Cu3Au-type SnNi3, +1.5% (001) biaxial strain by r2SCAN -> electronic density of states near the Fermi level (within about 0.2 eV) 0.656 states/eV per atom, ⟨v_F⟩ 1.529 10⁵ m/s, strain energy per atom 4.320 meV/atom, average in-plane stress (tensile positive) 3.626 GPa
ordered InAs0.5P0.5 in Cm by r2SCAN+D3(BJ) -> ΔH_mix relative to InP (P63mc) and InAs (P63mc) 5.494 meV/atom
rock-salt GaN in Fm-3m, +1% uniaxial strain along [001] by r2SCAN -> strain energy per atom 0.725 meV/atom, uniaxial normal stress (compression negative) 2.464 GPa
Al3AuHf3Si2 in P-62m by SCAN+rVV10 -> atomic volume 16.5 Å³/atom
TaBiS4 in I41/a by r2SCAN+D3(BJ)-ATM -> harmonic mean of the directional hole effective masses 0.773 m0
Al2GaInP4 in Cm, -4.5% (001) biaxial strain by GFN1-xTB (tight binding) -> atomic volume 21.6 Å³/atom
CuCaCN in P4/nmm by PBEsol -> lowest ω_opt(Γ) (< 0 if imaginary) 127.1 cm-1, phonon-limited in-plane resistivity ρ_ab at 300 K 30.41 micro-ohm cm, ρ_ph(300 K) along c 37.65 micro-ohm cm, electron-phonon mass enhancement parameter λ 0.549, average distance an electron travels between collisions at 300 K 4.297 nm
SnMgO3 in P21/m, +1.5% (001) biaxial strain by MACE-MPA-0+D3(BJ) (machine-learned potential) -> lowest ω_opt(Γ) (< 0 if imaginary) 95.50 cm-1
OsFrF6 in R-3m by PBEsol -> atomic volume 19.7 Å³/atom
Ba8P4SO in C2/m by HSE06 -> O–neighbour distance averaged over the 6 closest atoms 2.757 angstrom, S–neighbour distance averaged over the 6 closest atoms 2.996 angstrom
Al4PdNiRu4 in Amm2 by PET-OMat-S (machine-learned potential) -> heat of formation -0.43 eV per atom
Sc2GaN3 in I4/mmm by HSE06 -> length of lattice vector a 3.140 angstrom, lattice parameter c 13.16 angstrom, crystallographic density D_x 5.163 g/cm³, average nearest-neighbor distance 2.142 angstrom, shortest bond length from Sc to its first coordination sphere 2.140 angstrom, maximum first-shell Sc–neighbour separation r_max 2.295 angstrom
chalcopyrite CdGeAs2, uniaxial strain ∥ [110]: +3%, transverse dimensions constant by B1WC (remark: doubtful) -> calculated E_g^dir 0.447 eV; vs measured: unstrained CdGeAs2 (I-42d): band gap 0.57 eV
Sc4Te3 in R-3m, on the lattice of Sc4Se3 by r2SCAN+rVV10 -> calculated E_gap 0.00 eV
ordered Ge0.25Si0.75 in Pmma, -1% axial strain in the [100] direction by r2SCAN -> calculated E_gap 0.60 eV
CdRuSr2O6 in C2/m by BLYP+U -> net spin moment 0.20 μB/atom
ZnPb3SeTe3 in Cm by MACE-MPA-0 (machine-learned potential) (remark: without LO-TO splitting) -> highest optical phonon frequency at Γ 189 cm-1
InCu4Sn in F-43m by HSE06 -> atomic volume 15.4 Å³/atom
Ca2PCl in R-3m by PET-OMAD-S (machine-learned potential) -> K_0 37 GPa
AgCdCl3 in C2/m by HSE06 -> calculated E_gap 3.41 eV
InSn in C2/m by r2SCAN -> electronic density of states near the Fermi level (within about 0.2 eV) 0.443 states/eV per atom, ⟨v_F⟩ 13.65 10⁵ m/s
SnTiS4 in P-3m1, +0.75% (0001) biaxial strain by r2SCAN+D3(BJ) -> atomic volume 21.3 Å³/atom
LiCd2GaS4 in I-42m by PBEsol -> electron band mass 0.21 m0
Mg2Al2S2Se3 in P-3m1 by LDA -> atomic volume 21.5 Å³/atom
Lu2Si2O7 in Fd-3m by PBEsol -> K_0 245 GPa
cubic Al3Ti, -0.5% axial strain in the [110] direction by r2SCAN -> electronic density of states near the Fermi level (within about 0.2 eV) 0.550 states/eV per atom, ⟨v_F⟩ 5.413 10⁵ m/s, strain energy per atom 0.248 meV/atom, uniaxial normal stress (compression negative) -1.053 GPa
Cu3HgPd2 in P4/mmm by WC -> atomic volume 13.8 Å³/atom
CaIn4BiSb in Cm by PBEsol -> polycrystalline P-wave velocity 2.680 km/s, speed of sound (shear waves, polycrystal) 1.064 km/s, elastic Debye temperature θ_D 120.0 K
Ca3SeSiC2 in Cmmm by SevenNet-l3i5 (machine-learned potential) -> heat of formation -0.22 eV per atom
Fe3Mn2 in Fmmm, P = 3 GPa by MEAM (force field) -> atomic volume 11.7 Å³/atom
Al2La2Te in R-3m by PET-MAD-S 1.6 (machine-learned potential) -> modulus of rigidity (Hill average) 33.25 GPa, Young's modulus (Voigt–Reuss–Hill average) 83.30 GPa, C11 104.6 GPa, C12 32.83 GPa, C13 36.70 GPa, C33 85.15 GPa
Fe2MnGd2 in Immm, P = 7.5 GPa by PBEsol -> net spin moment 2.65 μB/atom